DFT results

Task: estimate the DFT-PBEsol result for ZrTi3N2 [Amm2].
Answer: density of states within about 0.4 eV of the Fermi level 0.535 states/eV per atom, shear modulus (Hill average) 121.2 GPa, Young's modulus (Hill average) 304.5 GPa, highest zone-centre vibration of the computed cell 621.4 cm⁻¹, energy of mixing from Zr2N and Ti2N in the Pnnm structure 38.66 meV/atom and Poisson's ratio (Hill average) 0.256

Q: What does DFT-HSE06 give for CaPdAlSi2 [I-4m2] ((100) biaxial strain, ε = +2.4%)?
A: The density of states within about 0.2 eV of the Fermi level is 0.175 states/eV per atom, the energy relative to the unstrained cell is 13.53 meV/atom and the mean in-plane stress, positive in tension is 4.782 GPa.

Q: What does GFN1-xTB (tight binding) give for Mo3S5Se [R3] (remark: doubtful: it relaxed to a cell whose proportions differ from the given one's by over 8%; without LO-TO splitting)?
A: The highest zone-center phonon is 376 cm⁻¹.

Task: estimate the MACE-MPA-0 (machine-learned potential) result for TiRu3RhAl3 [Amm2].
Answer: shear modulus (Hill average) 124.2 GPa, Young's modulus (Hill average) 311.7 GPa, Poisson's ratio (Hill average) 0.254, longitudinal speed of sound in a polycrystal 6.864 km/s, transverse speed of sound in a polycrystal 3.940 km/s and elastic Debye temperature 542.3 K

Q: What does DFT (LDA) give for TiNbAl [P63/mmc]?
A: The volume is 15.9 Å³ per atom.

Q: What does DFT-PBEsol give for BeCu2SnSeS3 [P1]?
A: The bulk modulus is 81 GPa.

Task: estimate the DFT-HSE06 result for BaCrNiAs2 [I-4m2] (external pressure of 8 GPa) (remark: doubtful).
Answer: density of states within about 0.2 eV of the Fermi level 0.171 states/eV per atom, spin polarisation near the Fermi level 99.95 % and largest spin moment on one atom 3.178 μB

Task: estimate the PET-MAD-S 1.6 (machine-learned potential) result for AlBAs2 [P-4m2] ((001) biaxial strain, ε = -1.5%).
Answer: energy relative to the unstrained cell 4.603 meV/atom and mean in-plane stress, positive in tension -2.772 GPa

Task: estimate the HSE06+BSE result for AlBN2 [Pmc21] ((001) biaxial strain, ε = +0.5%).
Answer: binding energy of the lowest direct exciton 0.414 eV, energy of the lowest bright exciton 5.558 eV and refractive index at 589 nm with excitons 2.251

Task: estimate the r²SCAN+D3(BJ)-ATM result for columbite TiO2 (under uniaxial strain of +2.4% in the [010] direction).
Answer: calculated smallest direct gap 3.039 eV
Measurements on unstrained TiO2 (anatase, I41/amd) find a smallest direct gap of 3.98 eV (experiment quoted from earlier work).

Q: What does DFT-PBEsol give for chalcopyrite AgInSe2 [I-42d] (under uniaxial strain of -3% in the [110] direction)?
A: The lowest optical phonon at the zone centre (negative if imaginary) is 24.86 cm⁻¹.

Task: estimate the DFT-r2SCAN result for HfPt2O6 [P-31m].
Answer: static dielectric constant 16.5

Task: estimate the DFT-r2SCAN result for In4As2NP [Cm] (at 1 GPa) (remark: without LO-TO splitting).
Answer: highest zone-center phonon 466 cm⁻¹

Task: estimate the DFT (LDA) result for ZrCdCu [P-6m2].
Answer: formation energy -0.13 eV per atom

Task: estimate the DFT-r2SCAN result for L10 VPt ((001) biaxial strain, ε = +2%).
Answer: strain normal to the (001) plane -1.410 %

Task: estimate the DFT-r2SCAN result for B7N5P2 [I-4m2] (external pressure of 10 GPa).
Answer: volume 7.2 Å³ per atom

Task: estimate the DFT-r2SCAN result for TiRu3 [Pm-3m] (with the lattice vectors of TiCo3).
Answer: calculated band gap 0.00 eV

Q: What does QSGW give for SrO [P63/mmc] (started as wurtzite)?
A: The calculated smallest direct gap is 5.595 eV.
Measurements on SrO (phase not stated) find a smallest direct gap of 5.79 eV (2 K, at X).

Q: What does DFT-r2SCAN give for Ni4BC [P4/mmm]?
A: The bulk modulus is 265 GPa.

Q: What does DFT-r2SCAN give for Ba3CaS4 [Cmmm]?
A: The formation energy is -2.40 eV per atom.

Task: estimate the DFT-HSE06 result for FePt2Zn [P4/mmm].
Answer: density of states within about 0.2 eV of the Fermi level 0.279 states/eV per atom, spin polarisation near the Fermi level -27.44 % and largest spin moment on one atom 3.564 μB

Task: estimate the DFT-r2SCAN result for Nb2S5 [C2/c].
Answer: mean distance from the Nb site to its 6 nearest neighbours 2.538 Å

Task: estimate the PET-OMAD-S (machine-learned potential) result for Hg2ZnSeTe2 [Imm2] (under uniaxial strain of -3.6% in the [100] direction).
Answer: lowest optical phonon at the zone centre (negative if imaginary) 13.24 cm⁻¹

Q: What does DFT-r2SCAN give for MgFePt2 [P4/mmm]?
A: The lowest optical phonon at the zone centre (negative if imaginary) is 78.10 cm⁻¹.

Q: What does DFT-PBEsol give for MoB3 [R-3m] ((0001) biaxial strain, ε = +0.8%)?
A: The volume is 9.1 Å³ per atom.

Task: estimate the DFT-PBEsol result for Eu2O2Se [P-3m1] (under uniaxial strain of -1% in the [11-20] direction).
Answer: lattice constant a 3.870 Å, lattice constant c 6.951 Å, density 7.697 g/cm³, mean distance to the nearest neighbour 2.436 Å, shortest distance from Eu to its first shell of neighbours 2.293 Å and longest distance from Eu to its first shell of neighbours 2.328 Å
Experimentally, unstrained Eu2O2Se (P-3m1) has a = 3.902 Å (single crystal, 100 K, single-crystal X-ray diffraction).

Task: estimate the r²SCAN-L result for AlZr2Au3 [P4/mmm].
Answer: volume 18.5 Å³ per atom

Q: What does WC+SOC give for Hf3ZrO [Pm-3m]?
A: The calculated band gap is 0.00 eV.

Q: What does PET-OMat-S (machine-learned potential) give for BaSe3 [C2/m]?
A: The shear modulus (Hill average) is 16.23 GPa, the Young's modulus (Hill average) is 42.31 GPa, the Poisson's ratio (Hill average) is 0.304, the longitudinal speed of sound in a polycrystal is 3.352 km/s, the transverse speed of sound in a polycrystal is 1.780 km/s and the elastic Debye temperature is 189.9 K.

Q: What does LMBJ give for LiYSe2 [R-3m] (with the lattice vectors of LiYS2)?
A: The calculated smallest direct gap is 2.847 eV.

Q: What does DFT-PBEsol give for Hg4SSe2Te [C2/m]?
A: The formation energy is -0.09 eV per atom.

Task: estimate the SCAN result for NbWPt2 [Pmmm] (remark: doubtful: it includes the strain energy of another functional's geometry).
Answer: formation energy -0.57 eV per atom